Compound  Symmetry  Case  Theory  Remark  Mean atomic volume [Å3/atom]  experiment
Cu3BiO4  P6_3/mmc  -  r2SCAN+D3(BJ)  -  13.4  -
CoNiCu4Al4  Cm  at 4.5 GPa  DFT (LDA)  -  12.1  -
Ge4Si3C  R3m  +3% biaxial strain in the (11-20) plane  DFT (r2SCAN)  -  19.9  -
Os4Au5  I4/mmm  -  DFT (PBEsol)  -  15.7  -
Hf3RhFe2Al3  P-62m  -  DFT (r2SCAN)  -  15.8  -
Ag5F4I  I4/m  +0.75% biaxial strain in the (001) plane  DFT (r2SCAN)  -  17.3  -
ordered ScTe0.75Se0.25  Pm-3m  Imma order with 50% unlike pairs  PET-MAD-S 1.6 (machine-learned potential)  -  24.3  -
YTaN2O  Pmc2_1  at 20 GPa  hybrid DFT (HSE06)  -  11.4  -
CTe2 (carbon ditelluride)  Pbcn  -2.4% biaxial strain in the (001) plane  rVV10  -  32.8  -
BaGd2NiO5  Immm  -  DFT (PBEsol)  -  13.6  volume 14.07 Å³/atom (diffraction)
La2PbZrO6  R3  -  DFT (PBEsol)  -  16.0  -
LaCoAs  I4_1md  -  DFT (LDA)  -  19.2  -
Mg3Cd2HgSe6  P3m1  -  hybrid DFT (HSE06)  -  27.7  -
WMoGeSi3  P4mm  +2.25% biaxial strain in the (001) plane  PET-MAD-S 1.6 (machine-learned potential)  -  14.3  -
ZrNi2Si2  I4/mmm  -  HSE12  -  13.4  volume 13.61 Å³/atom (diffraction)
Fe3Al (triiron aluminide)  I4/mmm  -3% biaxial strain in the (001) plane  SevenNet-l3i5 (machine-learned potential)  -  12.0  -
Fe3Co3Cu4  P3m1  -  MACE-MPA-0 (machine-learned potential)  -  11.7  -
HgZn3S3Te  R3m  -  N12  -  22.7  -
ordered CdS0.25Se0.75  Pmm2  -  PET-OMat-S+D3(BJ) (machine-learned potential)  -  27.8  -
TaPtSi  Pnma  +1.5% biaxial strain in the (001) plane  r2SCAN+D3(BJ)-ATM+SOC  -  15.2  -
Mn5Pt4Au  P4/mmm  -  PET-OMat-S (machine-learned potential)  not the ground state  15.3  -
MgHf4N5  I4/m  -0.75% uniaxial strain along [001]  MACE-MPA-0 (machine-learned potential)  -  11.3  -
Ti2HfMoSe8  Cm  -  r2SCAN+rVV10  -  22.5  -
SnZrSe3Te  Pm  -  rev-vdW-DF2  -  27.9  -
VPt7  Fm-3m  at 8 GPa  CHGNet 0.3.0 (machine-learned potential)  -  14.9  -
TlBiS  C2/m  -  rev-vdW-DF2  -  28.2  -
Mg2Ga6N  Fm-3m  -  hybrid DFT (HSE06)  -  18.2  -
YSeS  Cm  -  hybrid DFT (HSE06)  -  24.7  -
Ag2Cu2AlInGa2Se4Te4  C2  -  DFT (PBEsol)  -  26.2  -
alpha′-Ag3In  -  -  DFT (PBEsol)  -  17.7  volume 17.79 Å³/atom (diffraction)
Sn7S2Se2Te3  R-3m  +1.2% biaxial strain in the (0001) plane  PET-OMat-S (machine-learned potential)  -  29.2  -
Na3AsS4 (sodium tetrathioarsenate)  I-43m  -  DFT (LDA)  -  20.3  -